At the HSE06 level, W₃MoO₈ [No. 187] shows a theoretical band gap of 0.79 eV. When KCl (Fm-3m) is measured, the shear modulus is 10.5 GPa (isotropic-solid value), the Young's modulus is 24 GPa (298 K, forged single crystal), the C11 is 40.5 GPa (sylvite, single crystal, 298 K), the C12 is 6.6 GPa (single crystal, 300 K, adiabatic) and the C44 is 6.3 GPa (300 K). At the PBE+D3(BJ) level, KCl (potassium chloride) shows a shear modulus (Hill average) of 11.06 GPa, a Young's modulus (Hill average) of 28.33 GPa, an elastic constant C11 of 52.39 GPa, an elastic constant C12 of 6.13 GPa and an elastic constant C44 of 6.41 GPa. At the PBE level, Co6BP [C2] shows a lattice constant a of 12.04 Å, a lattice constant b of 4.269 Å, a lattice constant c of 8.370 Å and a β of the conventional cell of 131.9 °. According to PBE, TaNbN₂ [No. 40] (+0.8% (100) biaxial strain) has a volume of 11.1 Å³/atom. According to PET-MAD-S 1.6 (machine-learned potential), Pt₂GeSi [No. 31] (-1.5% (010) biaxial strain) has a volume of 15.6 Å³/atom. According to vdW-DF-cx, Ag₃Cu₅O₄ [No. 8] has a hole mass (harmonic mean over directions) of 0.673 m_e. At the LDA level, TaSn2S3Se3 [P3m1] (at 1 GPa) shows a density of states within about 0.2 eV of the Fermi level of 0.227 states/eV per atom. Experiment gives AlTaO4 (C2/m) at ambient pressure a volume of 11.73 Å³/atom (diffraction). At the PBEsol level, AlTaO₄ (aluminum tantalate) [No. 15] (under an applied pressure of 3 GPa) shows a volume of 9.3 Å³/atom. At the SevenNet-0 (machine-learned potential) level, Sn4Ge3Si3 [R3m] (+5.4% shear strain between [11-20] and [0001]) shows an energy relative to the unstrained cell of 2.256 meV/atom and a shear stress of 0.542 GPa. According to PBEsol, cadmium chromium sulfide thiospinel has a bulk modulus of 92 GPa. At the LAK level, BaCuF4 [Cmc21] shows a density of states within about 0.4 eV of the Fermi level of 0.321 states/eV per atom. At the PBE level, Cd3AlGaSnO8 [Cm] (+2% biaxial strain in the (010) plane) (remark: doubtful) shows a hole mass (harmonic mean over directions) of 2.491 m_e.